Computed values

1. GaCu$_8$ (space group I4/mmm, #139): r2SCAN+rVV10 G 54 GPa, Young modulus 147 GPa
2. VRh18Zn10B8 (space group P4/mbm): r2SCAN meta-GGA G 85 GPa, Young modulus 227 GPa
3. CoZr$_6$Sb$_2$ (space group P$\bar{6}$2m, #189): r2SCAN meta-GGA G 71 GPa, Young modulus 178 GPa
4. Nb5Al (space group Cmmm): r2SCAN+rVV10 G 53 GPa, Young modulus 143 GPa
5. YbLaS$_3$ (space group Cmcm, #63): r2SCAN+rVV10 G 34 GPa, Young modulus 88 GPa
6. Fe3Si (space group Fm-3m): r2SCAN meta-GGA G 50 GPa, Young modulus 137 GPa; vs experimental value: shear modulus = 88 GPa (experimental value quoted from Rausch and Kayser), Young's modulus = 203.07 GPa
7. Ag2HfTe3 (space group C2/m): r2SCAN+rVV10 G 19 GPa, Young modulus 50 GPa
8. MgAs2O6 (space group P-31m), no spin: r2SCAN+U G 90.9 GPa, Young modulus 227 GPa
9. Ni$_5$Y$_2$B$_4$ (space group C2/m, #12): r2SCAN meta-GGA G 83 GPa, Young modulus 213 GPa
10. K$_3$SeI (space group Pnma, #62): r2SCAN+rVV10 G 4 GPa, Young modulus 12 GPa
11. VO$_5$P (space group P4/n, #85): r2SCAN meta-GGA G 43 GPa, Young modulus 97 GPa
12. Pd$_3$YS$_4$ (space group Pm$\bar{3}$n, #223): r2SCAN+rVV10 G 28 GPa, Young modulus 78 GPa
13. Y$_3$P$_2$Se (space group P$\bar{3}$m1, #164): r2SCAN+rVV10 G 61 GPa, Young modulus 150 GPa
14. Zr3IrN (space group Cmcm): r2SCAN meta-GGA G 83 GPa, Young modulus 215 GPa
15. Mo$_2$Ti$_2$C$_3$ (space group C2/m, #12): DFT-LDA G 170 GPa, Young modulus 418 GPa
16. AuAgSe$_4$ (space group P2$_1$/m, #11): r2SCAN meta-GGA G 16 GPa, Young modulus 41 GPa
17. La2MgSb4 (space group P-4m2): r2SCAN+rVV10 G 30 GPa, Young modulus 76 GPa
18. V$_8$In$_7$CoO$_{28}$ (space group P1, #1): r2SCAN+U G 41 GPa, Young modulus 110 GPa
19. Al$_{15}$Ag$_{16}$AsTe$_8$Se$_{24}$ (space group P1, #1): r2SCAN meta-GGA G 15 GPa, Young modulus 42 GPa
20. GaTiCo$_2$ (space group Fm$\bar{3}$m, #225): r2SCAN meta-GGA G 110 GPa, Young modulus 274 GPa
21. Sr7Cu8CoO16 (space group Cm): r2SCAN+U G 61 GPa, Young modulus 154 GPa
22. GaTl$_2$Ho$_5$ (space group I4/mcm, #140): r2SCAN meta-GGA G 22 GPa, Young modulus 59 GPa
23. ReZnB$_4$C$_{16}$N$_{16}$ (space group P$\bar{3}$m1, #164): r2SCAN+rVV10 G 9 GPa, Young modulus 24 GPa
24. TaTiN (space group P2/m, #10): r2SCAN meta-GGA G 149 GPa, Young modulus 374 GPa
25. K$_4$SiO$_4$ (space group P2$_1$/c, #14): r2SCAN+rVV10 G 11 GPa, Young modulus 30 GPa
26. Bi12GaO20 (space group I23): r2SCAN+rVV10 G 34 GPa, Young modulus 89 GPa
27. InHg$_2$AgTe$_4$ (space group I$\bar{4}$, #82): r2SCAN+rVV10 G 13 GPa, Young modulus 36 GPa
28. B2 AlRh: r2SCAN meta-GGA G 117 GPa, Young modulus 298 GPa
29. Zn$_{15}$Mg$_2$Sr$_2$ (space group R$\bar{3}$m, #166): r2SCAN meta-GGA G 41 GPa, Young modulus 102 GPa
30. Th2Pd (space group I4/mcm): r2SCAN meta-GGA G 21 GPa, Young modulus 58 GPa
31. MnThSi$_2$ (space group Cmcm, #63): r2SCAN meta-GGA G 73 GPa, Young modulus 176 GPa
32. IrCaNaH$_6$ (space group F$\bar{4}$3m, #216): r2SCAN meta-GGA G 32 GPa, Young modulus 79 GPa